LaScO3 [P-6m2] | PBE | calculated lowest direct bandgap: 1.738 eV [experiment: LaScO3 (Pnma): band gap = 6.0 eV (onset of optical conductivity)]
cubic Laves phase LaPt<sub>2</sub> | PET-MAD-S 1.6 (machine-learned potential) | volume per atom: 20.0 A^3/atom [experiment: volume = 19.58 Å³/atom (diffraction)]